DFT results

C$_{10}$H$_{12}$As$_{2}$O$_{8}$S$_{2}$ in No. 2 by r2SCAN+D3(BJ) -> volume 10 Å³ per atom
Li4AlGa3O8 in P1 by GGA-PBEsol -> volume 11 Å³ per atom
Fe1 Ir1 Ni1 V1 in No. 47, +1% isotropic strain within the (001) plane by MACE-MPA-0 (machine-learned potential) -> volume 13 Å³ per atom
NbPd2Al in P63/mmc by PET-OMAD-S (machine-learned potential) -> volume 16 Å³ per atom
Cd1 Ga2 in No. 139 by GGA-PBEsol -> volume 19 Å³ per atom
Hf1 Nb2 Ta1 W4 in No. 12 by PET-OMat-S (machine-learned potential) -> volume 17 Å³ per atom
Mg3Zr2TaZn3Sn3 in P-1, P-1 order with 44% unlike pairs by PET-OMAD-S (machine-learned potential) -> volume 19 Å³ per atom
Bi1 O2 Sr2 Te3 Y1 in No. 8, -1.2% isotropic strain within the (001) plane by HSE -> volume 28 Å³ per atom
YS2 in P42/mnm by r²SCAN -> volume 27 Å³ per atom
SiSn in F-43m, +1.5% biaxial strain in the (111) plane by HSE -> volume 28 Å³ per atom
ordered Hf$_{0.5}$Zr$_{0.5}$SnS$_{4}$ in No. 12, +2.4% isotropic strain within the (001) plane by GGA-PBEsol -> volume 24 Å³ per atom
Au2 Sb1 Sn1 in No. 123 by r²SCAN -> volume 23 Å³ per atom
fcc Kr in Fm-3m by LDA -> volume 38 Å³ per atom
Al1 Au2 Ga1 Y1 in No. 129, -1.6% isotropic strain within the (001) plane by r²SCAN -> volume 19 Å³ per atom
GeSi2 in P3m1 by GFN1-xTB (tight binding) -> volume 23 Å³ per atom
carbon bisulfide in No. 62, 1 GPa by PBEsol+D3(BJ) -> volume 21 Å³ per atom
Au1 Pd9 Sn2 in No. 123 by PET-OMat-S (machine-learned potential) -> volume 16 Å³ per atom
tetradecafluoropentacene in No. 14, -2% isotropic strain within the (010) plane by rVV10 -> volume 11 Å³ per atom [expt.: unstrained C22F14 (P21/c): volume 11.07 Å³/atom (173 K, diffraction)]
L12 VRh$_{3}$, +2.4% isotropic strain within the (111) plane by TPSS -> volume 14 Å³ per atom [expt.: unstrained VRh3 (Pm-3m): volume 13.55 Å³/atom (diffraction)]
Lu6In2N in Fm-3m by TM -> volume 23 Å³ per atom
ordered Hf$_{0.5}$Zr$_{0.5}$CuGa in No. 187, +1% uniaxial strain parallel to [0001] by HSE -> volume 17 Å³ per atom
corundum-type diindium trioxide in No. 167 by GGA-PBEsol -> volume 13 Å³ per atom [expt.: volume 12.61 Å³/atom (diffraction)]
Re3Ir in Pm-3m, -1% biaxial strain in the (001) plane by r²SCAN -> volume 14 Å³ per atom
CoAg2Sn4 in C2/m by r²SCAN -> volume 21 Å³ per atom
Ca1 Pb1 Sn4 in No. 71 by r²SCAN -> volume 28 Å³ per atom
Sr2 Te3 in No. 2 by r2SCAN+D3(BJ) -> volume 37 Å³ per atom
Zr4PbC2Se in P-6m2 by vdW-DF3-opt2 -> volume 17 Å³ per atom
Ga4 Mg3 Pt2 in No. 12 by r²SCAN -> volume 17 Å³ per atom
ZrTa5B6 in C2/m, -1% biaxial strain in the (001) plane by r²SCAN -> volume 12 Å³ per atom
Ta3As2 in P4/m by r²SCAN -> volume 17 Å³ per atom
CdPb4S4Se in R3m, +2.25% uniaxial strain along [11-20] by r²SCAN -> volume 26 Å³ per atom
Cu1 Ge1 U1 in No. 187 by rVV10 -> volume 20 Å³ per atom